Computed values

Formula & Space group & System & Functional & Remark & Result & measured \\
\hline
ScInN2 & R3m & - & PBE & - & ΔH$_f$ -0.74 eV per atom & - \\
Hg1 Mg1 S2 & P3m1 & - & HSE06@PBE & - & calculated bandgap 1.75 eV & - \\
Ni1 Ru1 Si2 & P4/mmm & - & PBEsol & - & ΔH$_f$ -0.54 eV per atom & - \\
Ga1 Li2 Rh1 & F$\bar{4}$3m & - & optB88-vdW & - & V/N 13.6 Å³/atom & volume 13.72 Å³/atom (diffraction) \\
GaAl2NAs2 & I-4m2 & - & PBEsol & without LO-TO splitting & highest-frequency Γ mode without LO–TO splitting 461 cm⁻¹ & - \\
hexagonal diamond Si & - & - & MACE-MPA-0 (machine-learned potential) & - & V/N 20.6 Å³/atom & Si (Fd-3m): volume 20.02 Å³/atom (298 K, diffraction) \\
zinc-blende InP & F$\bar{4}$3m & - & PBEsol & - & V/N 25.4 Å³/atom & volume 25.27 Å³/atom (diffraction) \\
rock-salt ScSe & Fm$\bar{3}$m & - & MACE-MPA-0 (machine-learned potential) & - & isotropic aggregate V$_P$ 4.944 km s⁻¹; v$_t$ (polycrystal) 2.756 km s⁻¹; Debye temperature derived from elastic moduli 334.6 K & - \\
tetragonal CsO$_2$ & I4/mmm & +3% biaxial strain parallel to (110), zero out-of-plane strain & CHGNet 0.3.0 (machine-learned potential) & - & ΔE vs. the undeformed cell 5.053 meV/atom; average in-plane stress (tensile positive) 0.914 GPa & - \\
S1 Sr4 Te3 & Pm$\bar{3}$m & - & PET-OMAD-S (machine-learned potential) & - & G$_{Hill}$ 23.64 GPa; Hill Young's modulus E$_H$ 59.71 GPa; maximum zone-centre phonon frequency ω$_{max}$ of the modelled cell 149.4 cm⁻¹; mixing enthalpy with respect to Fm$\bar{3}$m SrS and Fm$\bar{3}$m SrTe 66.00 meV/atom; VRH Poisson's ratio 0.263; isotropic aggregate V$_P$ 3.958 km s⁻¹ & - \\
TlYS2 & R-3m & - & PBE0@PBE & - & calculated bandgap 2.80 eV & - \\
N1 W1 Zr1 & P3m1 & - & PBEsol & - & ΔH$_f$ -0.76 eV per atom & - \\
B2 CoAl & - & -1% isotropic strain within the (001) plane & WC & - & mean density of states in a window of roughly ±0.2 eV centred on E$_F$ 0.402 states/eV per atom; average v$_F$ 2.956 10⁵ m/s & - \\
CuAu-ordered GaAlN$_2$ & - & +1% isotropic strain within the (001) plane & PBEsol & - & G$_{Hill}$ 110.5 GPa; Hill Young's modulus E$_H$ 277.4 GPa; c$_{11}$ 371.2 GPa; c$_{12}$ 50.82 GPa; c$_{13}$ 149.4 GPa & - \\
Mo1 Ta1 Ti1 & P3m1 & - & PBE & - & mean density of states in a window of roughly ±0.2 eV centred on E$_F$ 1.121 states/eV per atom & - \\
GeS2 & I-42d & on the lattice of GeSe2 & PBE & - & m$_e$* 0.73 m₀ & - \\